| Formula | Symmetry | Functional | Result | experimental value |
|---|---|---|---|---|
| AgPd14Te | Amm2, #38 | r²SCAN | μ0M 0.11 T; spin polarization at the Fermi level -29 % | - |
| BiCrMg2O6 | Cmcm, #63 | r2SCAN+U | μ0M 0.088 T | - |
| Cs2AgF4 | Cmce | r²SCAN | μ0M 0.078 T | saturation moment per atom = 0.1286 μB (saturation magnetization) |
| Ba5In3 | P4/ncc, #130 | r²SCAN | μ0M 0.022 T; spin polarization at the Fermi level 62 % | - |
| Au2MnPd3 | Cmmm, #65 | r²SCAN | μ0M 0.60 T; spin polarization at the Fermi level -10 % | - |
| Cl6FeMnRb2 | Immm, #71 | r2SCAN+U+rVV10 | μ0M 0.047 T | - |
| bonattite (CuSO4·3H2O) | - | r2SCAN+rVV10 | μ0M 0.090 T | - |
| Cr3Ru | P4/mmm, #123 | r²SCAN | μ0M 0.44 T; spin polarization at the Fermi level 79 % | - |